{"formula": "stishovite (silica)", "case": "(1 0 0) surface plane, 8.4 Å thick film", "measured": "bulk SiO2 (P42/mnm): optical gap 8.75 eV (single crystal, 290 K, optical absorption threshold)", "xc": "HSE06@PBE", "theoretical smallest direct gap [eV]": 6.742}
{"formula": "SrMg2CrN4", "sg": "Pmn21", "xc": "MS-PBEl", "theoretical smallest direct gap [eV]": 2.035}
{"formula": "GaNOZn", "sg": "Pmc2_1, No. 26", "xc": "DFT (LDA)", "theoretical smallest direct gap [eV]": 1.280}
{"formula": "magnesium telluride", "sg": "R-3m, No. 166", "case": "freestanding sheet, 4 monolayers", "measured": "bulk MgTe (F-43m): band gap 3.5 eV (quoted in the Experimental column of Table 1)", "xc": "PBEsol+D3(BJ)", "theoretical smallest direct gap [eV]": 2.261}
{"formula": "IKO3 (0 1 0)", "sg": "P2_1/m, No. 11", "case": "9.6 Å thick film", "measured": "bulk IKO3 (P1): optical gap 4.02 eV (single crystal, 298 K, optical absorption edge)", "xc": "DFT-HSE06", "theoretical smallest direct gap [eV]": 4.581}
{"formula": "As3Ga3InP", "sg": "P1, No. 1", "xc": "HSEsol", "theoretical smallest direct gap [eV]": 0.926}
{"formula": "Bi3PS3 (0 1 0)", "sg": "P2_1/m, No. 11", "case": "8.1 Å thick film", "xc": "DFT (LDA)", "theoretical smallest direct gap [eV]": 0.650}
{"formula": "AgZnPO4", "sg": "I-4", "xc": "SCAN+rVV10", "theoretical smallest direct gap [eV]": 2.671}
{"formula": "Hg3S4Zn (0 1 0)", "sg": "Cm, No. 8", "case": "10.1 Å thick film", "xc": "HISS+SOC", "theoretical smallest direct gap [eV]": 2.088}
{"formula": "CsKPdH2", "sg": "I4mm", "case": "(110) surface, 6.0 Å film", "xc": "HSEsol", "theoretical smallest direct gap [eV]": 2.104}
{"formula": "BeHg2Te3 (1 0 0)", "sg": "Cmc2_1, No. 36", "case": "6.5 Å thick film", "xc": "HISS", "theoretical smallest direct gap [eV]": 2.337}
{"formula": "GaIn3Se4", "sg": "Pm, No. 6", "case": "freestanding sheet, 1-layer", "xc": "r2SCAN+D3(BJ)", "theoretical smallest direct gap [eV]": 2.069}
{"formula": "LuS3Y (1 1 0)", "sg": "Cmcm, No. 63", "case": "7.1 Å thick film", "xc": "mBEEF", "theoretical smallest direct gap [eV]": 2.409}
{"formula": "AlIn3N3P (11-20)", "sg": "P3m1, No. 156", "case": "3.5 Å thick film", "xc": "DFT-HSE06", "theoretical smallest direct gap [eV]": 2.527}
{"formula": "AlCsTe2 (0 0 1)", "sg": "C2/c, No. 15", "case": "11.9 Å thick film", "xc": "DFT-HSE06", "theoretical smallest direct gap [eV]": 3.138}
{"formula": "tungsten ditelluride", "sg": "P-6m2, No. 187", "case": "freestanding sheet, 2 monolayers", "xc": "TASK", "theoretical smallest direct gap [eV]": 1.226}
{"formula": "AlCdCl4", "sg": "P-1, No. 2", "case": "freestanding sheet, 1-layer", "xc": "sX-LDA", "theoretical smallest direct gap [eV]": 3.799}
{"formula": "HRhS2", "sg": "Pmn21", "case": "sheet, 3 layers", "xc": "rVV10", "theoretical smallest direct gap [eV]": 0.467}
{"formula": "AsIn5P2Sb2 (1 0 0)", "sg": "Imm2, No. 44", "case": "6.5 Å thick film", "xc": "DFT-HSE06", "theoretical smallest direct gap [eV]": 1.174}
{"formula": "PtTe", "case": "(101) film, about 14 Å thick, with S for the outermost Te", "xc": "DFT-HSE06", "theoretical smallest direct gap [eV]": 1.267}
{"formula": "CdHg3Te4 (11-20)", "sg": "R3m, No. 160", "case": "4.6 Å thick film", "xc": "DFT-HSE06", "theoretical smallest direct gap [eV]": 2.108}
{"formula": "CdPb2Se2Te (0 1 0)", "sg": "Immm, No. 71", "case": "6.1 Å thick film", "xc": "DFT-HSE06", "theoretical smallest direct gap [eV]": 1.196}
{"formula": "CuSTl", "sg": "P4/nmm, No. 129", "xc": "DFT-HSE06", "theoretical smallest direct gap [eV]": 1.568}
{"formula": "SrHOCl", "sg": "P63mc", "case": "(11-20) surface, 4.1 Å film", "xc": "DFT-HSE06", "theoretical smallest direct gap [eV]": 5.707}